DFT results

alpha-germanium(II) sulfide / vdW-DF2 / volume per atom: 25.5 Å³/atom; vs observed: volume = 20.54 Å³/atom (diffraction)